When a nanosheet of HfSnS2Se2 is calculated with HSE06 (remark: doubtful: the step to a band edge, which was taken from another method's bands, may not hold here), the ionization potential is 6.2 eV.
When CaC2 [P-1] (P-1 starting geometry (form 1)) is calculated with PBEsol, the density is 2.292 g/cm³, the mean distance to the nearest neighbour is 1.691 Å, the lattice constant a is 3.825 Å, the lattice constant b is 3.848 Å, the lattice constant c is 4.000 Å and the shortest distance from Ca to another atom is 2.550 Å. As measured, CaC2 (C11 tetragonal, I4/mmm) has a density of 2.22 g/cm³.
When GaBiO4 [P3_121] ((0001) biaxial strain, ε = +3%) is calculated with r2SCAN, the electron effective mass is 0.45 m_e.
We ran SevenNet-0 (machine-learned potential) on Ba2TiRuO6 [Pmm2] (+0.75% shear, axes [010] and [100]) and found that its energy relative to the unstrained cell is 0.193 meV/atom and its shear stress is 0.622 GPa.
When WMo3S8 [Imm2] ((010) biaxial strain, ε = -1%) is calculated with GFN1-xTB (tight binding) (remark: doubtful: it relaxed to a cell whose proportions differ from the given one's by over 8%), the energy relative to the unstrained cell is 2.195 meV/atom and the mean in-plane stress, positive in tension is -2.057 GPa.
When breithauptite (NiSb) [P63/mmc] (started as P63/mmc) is calculated with PET-OMat-S (machine-learned potential), the formation energy is -0.3 eV/atom. When NiSb (P63/mmc) is measured, the formation enthalpy is -70.61 kJ/mol (powder, 298 K, high-temperature direct synthesis calorimetry).
We ran PBEsol on BiSb [R3m] and found that its lowest optical phonon at the zone centre (negative if imaginary) is 85.06 cm⁻¹.
We ran PBEsol on LaCo2B2 [I4/mmm] ((001) biaxial strain, ε = +0.8%) and found that its density of states within about 0.2 eV of the Fermi level is 0.434 states/eV per atom, its energy relative to the unstrained cell is 1.659 meV/atom and its mean in-plane stress, positive in tension is 2.634 GPa.
When LiTiO2 [P4/mmm] is calculated with vdW-DF, the formation energy is -2.8 eV/atom.
We ran PET-MAD-S 1.6 (machine-learned potential) on nickeline (NiAs) [P6_3/mmc] (uniaxial [11-20] strain of +1.5%) and found that its energy relative to the unstrained cell is 1.385 meV/atom and its uniaxial stress, positive in tension is 2.174 GPa.
When GaSi2VO8 [I-4m2] is calculated with LDA, the hole mass (harmonic mean over directions) is 1.676 m_e.
We ran LDA on Nb2S5 [Pmmn] and found that its calculated band gap is 0.0 eV.
When Mg5ZnO6 [P2/m] (+0.75% shear strain between [001] and [100]) is calculated with PBE, the mean distance to the nearest neighbour is 2.121 Å, the shortest distance from Mg to its first shell of neighbours is 2.109 Å and the longest distance from Mg to its first shell of neighbours is 2.144 Å.
We ran PBEsol on Ta3SbO10 [P4mm] and found that its lattice constant a is 5.276 Å, its lattice constant c is 9.420 Å, its density is 5.222 g/cm³ and its mean distance to the nearest neighbour is 1.904 Å.
We ran LDA on L12 LaPb3 [Pm-3m] ((001) biaxial strain, ε = +1%) and found that its density of states within about 0.2 eV of the Fermi level is 0.659 states/eV per atom, its energy relative to the unstrained cell is 1.090 meV/atom and its mean in-plane stress, positive in tension is 0.620 GPa.
We ran PBE0@PBE on a nanosheet of HfZrSn4S12 (uniaxial strain ε_xx = +2%, x ∥ shortest lattice vector) and found that its calculated band gap is 2.8 eV.
We ran MACE-MPA-0+D3(BJ) (machine-learned potential) on Mg2ZnCl6 [C2/m] ((001) biaxial strain, ε = +1%) and found that its energy relative to the unstrained cell is 1.272 meV/atom and its mean in-plane stress, positive in tension is 0.928 GPa.
When HfTi2GeO8 [P2/m] is calculated with PBE, the formation energy is -2.8 eV/atom.
When TiSiO4 [Pmn2_1] is calculated with PBE (remark: doubtful: it includes the strain energy of another functional's geometry), the formation energy is -2.7 eV/atom.
We ran MACE-MPA-0+D3(BJ) (machine-learned potential) on LuScTa2O8 [P2] (-0.75% biaxial strain in the (001) plane) and found that its energy relative to the unstrained cell is 1.161 meV/atom and its mean in-plane stress, positive in tension is -2.087 GPa.
We ran PET-OMAD-S (machine-learned potential) on HfTi3O8 [Cm] (remark: doubtful) and found that its volume is 12 Å³/atom.
We ran PBE+D3(BJ) on Hf2P3I3 [Pm] (+1% biaxial strain in the (001) plane) and found that its calculated smallest direct gap is 0.435 eV.
When FeTa2VO8 [Imm2] is calculated with PBE+U, the volume is 11 Å³/atom.
We ran PW91 on Fe3CoNi8 [Pmmm] and found that its density of states within about 0.4 eV of the Fermi level is 0.746 states/eV per atom, its spin polarisation near the Fermi level is -55.19 % and its largest spin moment on one atom is 2.926 μB.